Crystal	Space group	System	Method	Remark	Result	experimental value
K2CaI4 (potassium calcium iodide)	Pbam	temperature: 800	PET-MAD	-	CTE anisotropy Δα (max − min over a, b and c) between 300 K and 800 K, from MD using a universal MLIP 28.4 10⁻⁶/K	-
Mg3Ni7As4 (magnesium nickel arsenide)	C2/m	-	r²SCAN	-	compression modulus 131 GPa	-
Ca2MoO5 (calcium molybdenum oxide)	P1	-	HSE06	-	magnetic moment per atom 0.00 μB per atom	-
Ti6PtZn	Pm-3	-	r²SCAN	-	max. atomic moment 0.36 μ_B; μ_0M 0.00 T; Fermi-level spin polarization magnitude 0.00 %; energetic preference for ferromagnetism over the lowest-lying alternative ordering -5 meV per magnetic atom	-
Cu2NiO3 (copper nickel oxide)	Pmmn	-	r²SCAN	-	volumetric mass density 6.63 g/cm^3; decomposition energy ΔE_d (compound minus competing phases) 44 meV atom⁻¹; atomisation energy per atom 4.35 eV/atom	-
Pd-Zn-Al compound Pd4Zn3Al	I4/mmm	-	r²SCAN	-	formation enthalpy -0.66 eV/atom	-
CaCrF5	C2/c	(11-2) surface	r2SCAN+U	-	surface energy σ 0.57 J/m²	-
Hf-Nb-Sn compound HfNbSn	I4/mmm	-	r²SCAN	-	volume per atom 20.9 Å^3/atom	-
G-phase Sc6Co16Si7	-	-	r²SCAN	-	volumetric mass density 6.39 g/cm^3; decomposition energy ΔE_d (compound minus competing phases) -11 meV atom⁻¹; atomisation energy per atom 5.09 eV/atom; electronic density of states at the Fermi level N(E_F) 0.67 per eV per atom	-
Ti-Rh compound TiRh8	I4/mmm	-	the RPA on formation and cohesion (on r2SCAN's orbitals)	from hcp Ti	RPA energy of formation ΔE_f -0.245 eV/atom	-
Mn-Al compound Mn4Al5	C2/m	-	r²SCAN	-	formation enthalpy -0.28 eV/atom	-
antifluorite Na2S	Fm-3m	-	diffusion Monte Carlo on cohesion (with LDA's fixed nodes)	-	DMC cohesive energy 3.01 eV/atom	cohesive energy 204.7 kcal/mol (experimental atomization energy per formula unit)
Sc-Cu-Ga compound ScCu3Ga2	P63/mmc	-	r²SCAN	-	magnetic moment per atom 0.00 μB per atom	-
Gd-Pd-Zn compound GdPdZn2	Cmcm	(112)-oriented surface	r²SCAN	-	surface energy σ 1.21 J/m²	-
GdAlO3 perovskite	-	-	r²SCAN	-	compression modulus 203 GPa	bulk modulus 191 GPa (orthorhombic perovskite, single crystal, single-crystal XRD)
Li2BeGeSe4	I-4	-	r²SCAN	-	formation enthalpy -0.93 eV/atom	-
HfV2O6	Pbcn	-	HSEsol	-	theoretical direct gap E_g^dir 1.97 eV; volumetric mass density 7.03 g/cm^3; decomposition energy ΔE_d (compound minus competing phases) 8 meV atom⁻¹	-
LiCo5S8 (lithium cobalt sulfide)	F-43m	spin-paired calculation	r²SCAN	-	theoretical E_g 0.00 eV	-
Ba3SiI2	Fddd	(103) surface	r2SCAN+rVV10	-	surface energy σ 0.38 J/m²	-
MgSnP2 (magnesium tin phosphide)	I-42d	-	the RPA on formation and cohesion (on r2SCAN's orbitals)	from white Sn	RPA energy of formation ΔE_f -0.45 eV/atom	-
half-Heusler LiInSn	F-43m	-	r²SCAN	-	volumetric mass density 5.28 g/cm^3; decomposition energy ΔE_d (compound minus competing phases) 36 meV atom⁻¹; atomisation energy per atom 2.68 eV/atom; electronic density of states at the Fermi level N(E_F) 0.04 per eV per atom	-
KGe2N3	Cmc21	(110)-oriented surface	r2SCAN+rVV10	-	ionization energy 3.93 eV	-
half-Heusler YPtSb	-	-	HSE06	-	theoretical direct gap E_g^dir 0.79 eV; theoretical E_g^SOC 0.57 eV	band gap 0.16 eV (high-temperature resistivity)
Fe13Ti7O30 (iron titanium oxide)	P1	element: Fe	PBEsol+U+V (U and V by linear response)	-	fundamental gap from Hubbard-corrected PBEsol (PBEsol+U+V) 1.73 eV	-